Simulation summary

| compound | space group | case | experiment | method | remark | result |
|---|---|---|---|---|---|---|
| MgSiO3 | Cm | - | MgSiO3 (Pbca): volume = 10.43 Å³/atom (diffraction) | MACE-MPA-0 (machine-learned potential) | - | volume 10.9 Å^3/atom |
| Cd3HgSe4 | P-43m | - | - | PET-OMAD-S (machine-learned potential) | - | isotropic aggregate V_P 3.368 km s⁻¹; polycrystalline transverse sound velocity 1.541 km s⁻¹; Debye temperature from elastic constants 169.7 K |
| ordered Li2Ge0.5Si0.5Se3 | No. 8 | - | - | PET-OMat-S (machine-learned potential) | - | volume 24.0 Å^3/atom |
| Ga3Al2Sb5 | R3m | at 3 GPa | Al0.4Ga0.6Sb (alloy, F-43m): band gap = 1.16 eV (300 K, cast ingot, p-type 8.6e17 to 2.8e18 cm-3, optical) | BLYP | doubtful: the gap is so narrow that the bands may be crossed or inverted | computed minimum direct band gap 0.045 eV |
| ordered Al0.25Ga0.75Sb | No. 156 | - | - | PBE | - | computed E_gap 0.00 eV |
| ScBiSb2Te6 | - | two-dimensional (2D) nanosheet | - | LDA | doubtful | EA 4.26 eV |
| HfPt2CoSi4 | No. 6 | - | - | PET-OMat-S (machine-learned potential) | - | bulk modulus B_0 150 GPa |
| Cd2ZnS2Se | I-4m2 | -1% biaxial strain in the (001) plane | - | PBEsol | without LO-TO splitting | highest optical phonon frequency at Γ 299 cm-1 |
| In2GaAlN4 | P21 | +1.5% shear strain between [100] and [010] | - | PBE+D4 | - | computed E_gap 0.83 eV |
| Hf2Nb3N5 | I4/mmm | - | - | SevenNet-0 (machine-learned potential) | - | G_Hill 101.8 GPa; isotropic Young's modulus in the Voigt–Reuss–Hill (VRH) scheme 273.5 GPa; c11 401.6 GPa; c12 255.7 GPa; c13 195.4 GPa; c33 530.1 GPa |
| wurtzite BP | P63mc | - | BP (zinc blende, F-43m): bulk modulus = 173 GPa (elastic measurements) | PW91 | - | bulk modulus B_0 158 GPa |
| YGaAl4N6 | No. 8 | (001) in-plane biaxial strain of +1% | - | PBE | - | computed E_gap 2.67 eV |
| Pb2SeTe | P3m1 | - | - | PBEsol | - | volume 38.5 Å^3/atom |
| ordered LaScSn0.5Si0.5 | No. 107 | (001) in-plane biaxial strain of -0.5% | - | PBEsol | - | volume 26.1 Å^3/atom |
| Fe2CoGa | Fm-3m | - | saturation moment per atom = 1.27 μB (L2_1) | PBEsol | - | net spin moment 1.40 μ_B/atom |
| In2Ga3ScN6 | P3m1 | - | - | PBEsol | - | hole effective mass m_h* harmonically averaged over directions 0.479 mₑ |
| W3Ge2Si4 | Cm | - | - | PET-OMat-S (machine-learned potential) | - | G_Hill 144.6 GPa; isotropic Young's modulus in the Voigt–Reuss–Hill (VRH) scheme 348.8 GPa; Voigt-Reuss-Hill Poisson ratio ν_VRH 0.206; isotropic aggregate V_P 6.104 km s⁻¹; polycrystalline transverse sound velocity 3.712 km s⁻¹; Debye temperature from elastic constants 503.8 K |
| Co2NiSi6 | No. 139 | (100) in-plane biaxial strain of +2% | - | LDA | - | D(E) averaged from about 0.2 eV below to about 0.2 eV above E_F 0.276 states/eV per atom |
| ScBP2 | Amm2 | - | - | PBE | - | D(E) averaged from about 0.4 eV below to about 0.4 eV above E_F 0.216 states/eV per atom |
| tetragonal PbTiO3 | P4mm | +0.8% biaxial strain in the (001) plane | unstrained PbTiO3 (P4mm): static permittivity = 200 (ceramic, approximate) | PBEsol | - | ε_s 124.5 |
| K3YNi2O6 | Pnnm | - | - | PBE+U | - | volume 18.7 Å^3/atom |
| MgGaAlSe4 | No. 82 | at 4 GPa | - | PBEsol | - | wavenumber of the lowest-lying optical phonon at the Brillouin zone centre (negative if imaginary) 78.40 cm-1; relative permittivity ε_r (electronic contribution, averaged over directions) 6.745; isotropically averaged refractive index n(λ → ∞) 2.597; double refraction (n_e − n_o) 0.028 |
| Hf5C2N3 | No. 166 | - | - | PBEsol | - | E_f -1.58 eV atom⁻¹ |
| GeSSe | No. 156 | uniaxial strain ∥ [1-100]: +1% | - | PET-MAD-S 1.6+D3(BJ) (machine-learned potential) | - | wavenumber of the lowest-lying optical phonon at the Brillouin zone centre (negative if imaginary) 136.3 cm-1 |
| ordered Hg0.25Zn0.75S | No. 115 | (001) in-plane biaxial strain of +2.4% | - | PBE+D3(BJ) | - | volume 21.7 Å^3/atom |
| low cristobalite (SiO2) | - | uniaxial strain ∥ [110]: -2% | unstrained SiO2 (P41212): volume = 14.27 Å³/atom (296 K, diffraction) | PBE | - | volume 15.0 Å^3/atom |
| CdZrO2Br2 | P4mm | - | - | PBE+D3(BJ) | - | ρ_calc 5.754 g/cm^3; mean nearest-neighbour distance 2.436 Å; lattice constant a 3.682 Å; c lattice constant 8.419 Å; mean distance d_avg of the 4 nearest atoms from the Cd site 2.384 Å |
| WPF | No. 187 | - | - | LDA | - | wavenumber of the lowest-lying optical phonon at the Brillouin zone centre (negative if imaginary) -322.9 cm-1 |
| tetragonal LiInO2 | - | - | band gap = 4.0 eV (tetragonal, powder, UV-vis diffuse reflectance) | PBE+D3(BJ) | - | computed E_gap 1.79 eV |
| NiNb2O6 | No. 2 | keeping the NiV2O6 lattice | - | PBEsol | - | net spin moment 0.22 μ_B/atom |
| Hg4PTe2Br | No. 25 | - | - | PET-MAD-S 1.6 (machine-learned potential) | without LO-TO splitting | highest optical phonon frequency at Γ 317 cm-1 |
| L12-ordered Fe3Pt | - | - | - | LDA | - | computed E_gap 0.00 eV |